First-principles data

Calculations on Cu (space group Im$\bar{3}$m) with PET-MAD-S 1.6 (machine-learned potential) yield a volume of 11.5 Å³/atom. When Cu (Fm-3m) is measured, the volume is 11.81 Å³/atom (diffraction).
With r2SCAN+D3(BJ), we obtain for AuF$_{3}$ (space group C2/m) (on the lattice of CuF3) (remark: doubtful: the result may have an error that comes from the set-up or the analysis) a reflectance at 589 nm of 5.451 %, a refractive index at 589 nm of 1.447 and an extinction coefficient at 589 nm of 0.366.